DFT results

Ti₂SiCrC₄ (P3m1) by DFT-r2SCAN => volume per atom 11.9 Å^3/atom
scheelite-type potassium pertechnetate (I4₁/a) by rSCAN => volume per atom 16.6 Å^3/atom [experimental value: volume = 16.99 Å³/atom (diffraction)]
Ca4Pt4AlCd (Pmmm) by DFT-r2SCAN => volume per atom 21.9 Å^3/atom
InAl3P3Sb (Pmm2) by DFT-PBEsol => volume per atom 23.6 Å^3/atom
Ir₈Ge (I4/mmm), +1% biaxial strain in the (110) plane by DFT-r2SCAN => volume per atom 14.5 Å^3/atom
La₆In₂SnGe (F222) by r²SCAN+SOC => volume per atom 31.2 Å^3/atom
Au₃InSb₂ (Cmcm) by N12 => volume per atom 23.0 Å^3/atom
LaGe (P63/mmc), started as wurtzite by DFT-r2SCAN => volume per atom 37.6 Å^3/atom [experimental value: LaGe (Cmcm): volume = 26.46 Å³/atom (diffraction)]
RbLiMoO₄ (rubidium lithium molybdate) (P31c), +0.5% biaxial strain in the (0001) plane by DFT-PBEsol => volume per atom 18.0 Å^3/atom
Sc3Ir2Ag3 (P-62m) by DFT-HSE06 => volume per atom 18.5 Å^3/atom
Mo₃Ru₃Ga₂ (R3m), +2% biaxial strain in the (0001) plane by PET-MAD-S 1.6 (machine-learned potential) => volume per atom 14.8 Å^3/atom
Pb2SnTiO6 (Fm-3m) by DFT-r2SCAN => volume per atom 12.9 Å^3/atom
Au₅In₄Bi (P3m1) by DFT-PBEsol => volume per atom 22.8 Å^3/atom
CdHg₂S₃ (Cc) by Stillinger-Weber (force field) => volume per atom 25.0 Å^3/atom
monoclinic vanadium ditelluride by rev-vdW-DF2 => volume per atom 24.2 Å^3/atom
Pb₃C (Cmme) by DFT-r2SCAN => volume per atom 26.2 Å^3/atom
Zr₄Si₂CN (P3̄m1) by MACE-MPA-0 (machine-learned potential) => volume per atom 15.9 Å^3/atom
Sc₂MnNi₃ (Cmmm), -0.8% uniaxial strain along [001] by MACE-MPA-0 (machine-learned potential) => volume per atom 14.5 Å^3/atom
La2CoNiCu2Si4 (P4mm), +1.5% biaxial strain in the (110) plane by DFT-r2SCAN => volume per atom 16.7 Å^3/atom
Pb₄SnSe₂Te₃ (Imm2), +4.5% biaxial strain in the (010) plane by PET-OMat-S (machine-learned potential) => volume per atom 35.5 Å^3/atom
NaAu3GeTe4 (P-43m) by rMS-RPBEl => volume per atom 31.4 Å^3/atom
B2 MnPd (Pm3̄m), -1.2% biaxial strain in the (001) plane by OFR2 (remark: not the ground state) => volume per atom 14.7 Å^3/atom [experimental value: unstrained MnPd (Pm-3m): volume = 15.63 Å³/atom (diffraction)]
Sc6O3N2 (C2/m) by DFT-PBEsol => volume per atom 12.0 Å^3/atom
BAl₆P₆Sb (R3m) by DFT-PBEsol => volume per atom 20.3 Å^3/atom
NbMoTe₄ (Amm2), -1.6% uniaxial strain along [100] by rev-vdW-DF2 => volume per atom 25.8 Å^3/atom
VTi₂S₂Se₄ (P3m1) by rev-vdW-DF2 => volume per atom 20.6 Å^3/atom
ZnTe (zinc telluride) (P6₃/mmc), at 2 GPa by DFT-r2SCAN => volume per atom 27.9 Å^3/atom [experimental value: ZnTe (F-43m) at ambient pressure: volume = 28.08 Å³/atom (diffraction)]
SrGa₂P₂ (P6₃/mmc) by r²SCAN0 => volume per atom 22.1 Å^3/atom
PdCu₂Cd₂ (R3̄m) by DFT (LDA) => volume per atom 14.8 Å^3/atom
Ba₄Zr₃O₁₀ (I4/mmm) by DFT-PBEsol => volume per atom 15.5 Å^3/atom
Ba₂CaAu (Pmmn) by DFT-PBEsol => volume per atom 41.7 Å^3/atom
InAl₅PAs₅ (P3m1) by GFN1-xTB (tight binding) => volume per atom 22.2 Å^3/atom